Sn₂Ag (Fm3̄m, cubic) / HSE06 (remark: without LO-TO splitting) / highest optical phonon frequency at Γ: 116 cm-1
Sc3MgGa2 (P4/mmm), on the lattice of Sc3ZnGa2 / HSE06 (remark: without LO-TO splitting) / highest optical phonon frequency at Γ: 297 cm-1
ThSrI₆ (R3̄, rhombohedral) / r2SCAN / volume: 48 Å³ per atom
cubic HfO₂ (Fm3̄m, cubic) / HSE06 / calculated E_gap: 5.4 eV [measured: HfO2 (P21/c): band gap = 5.9 eV]
RuBa₂LiO₆ (Fm3̄m, cubic) / PBEsol / electronic density of states near the Fermi level (within about 0.2 eV): 0.542 states/eV per atom / Voigt–Reuss–Hill shear modulus: 49.88 GPa / VRH Young's modulus: 127.7 GPa / C11: 144.3 GPa / C12: 73.35 GPa / C44: 62.70 GPa
TaZnBi (I4/mmm) / PBEsol / bulk modulus: 89 GPa
SnCd₂SiAs₄ (I4̄2m, tetragonal) / r2SCAN / a-axis lattice constant: 5.829 Å / cell length c: 12.28 Å / crystallographic density D_x: 5.344 g/cm³ / avg. NN distance r_NN: 2.478 Å / shortest bond length from As to its first coordination sphere: 2.381 Å / maximum first-shell bond length around arsenic: 2.667 Å
kesterite SnCu₂BeSe₄ / r2SCAN / ΔH_f: -0.5 eV atom⁻¹
RuTaLiGe (F4̄3m, cubic) / PBEsol / ΔH_f: -0.4 eV atom⁻¹
CaSrGe₂Se₄ (P2/m, monoclinic), biaxial ε_∥ = -2.4%, (001) plane / r2SCAN / volume: 25 Å³ per atom
In₂ZnLaMg (I4mm, tetragonal) / PBEsol / C33: 78.03 GPa / C44: 42.88 GPa / direction-averaged Drude plasma frequency: 3.826 eV / ħω_p,ab: 4.366 eV / free-carrier plasma energy in the c direction: 2.404 eV / direction-averaged ρλ: 24.28 10⁻¹⁶ Ω m²
BiSb3Se4Te2 (Pm) / HISS / calculated E_gap: 0.9 eV
Sn₂MgCaO₆ (Imm2, orthorhombic) / PBEsol (remark: without LO-TO splitting) / highest optical phonon frequency at Γ: 717 cm-1
AuBO₂ (C2/c, monoclinic) / MGGAC / calculated direct gap E_g,dir: 2.172 eV
TaAlBa₂O₆ (Fm3̄m, cubic), uniaxial [001] strain of +0.5% / r2SCAN / calculated E_gap: 4.1 eV
K3AlP2 (Ibam), +2.4% biaxial strain in the (001) plane / r2SCAN (remark: doubtful) / static dielectric constant: 10
ZnCaSi (P6₃/mmc, hexagonal) / MS-PBEl / volume: 22 Å³ per atom
AgMgCl₃ (P3̄1m, trigonal), biaxial ε_∥ = +1.2%, (112̄0) plane / PBEsol / static dielectric constant: 7
Zr₂Hf (P6/mmm, hexagonal), biaxial ε_∥ = -1.5%, (0001) plane / HSE03 / lowest optical-branch frequency at the BZ center (negative for an imaginary mode): 113.6 cm-1
Sn₂Rh (Fm3̄m, cubic), lattice parameters set to PtSn₂ values / r2SCAN / avg. NN distance r_NN: 2.809 Å / average Rh-site bond length (8 nearest neighbors): 2.809 Å
Ge₂TeS₂Se (Cm, monoclinic) / HSE06+D3(BJ) / volume: 28 Å³ per atom
Tl₂Y₂SSe₃ (P3m1, trigonal) / PBEsol / volume: 27 Å³ per atom
Al₅RuNbTi (P4/mmm, tetragonal) / PBEsol / bulk modulus: 142 GPa
Ca4H6BrCl (C2/m) / r2SCAN+D3(BJ) (remark: without LO-TO splitting) / highest optical phonon frequency at Γ: 1179 cm-1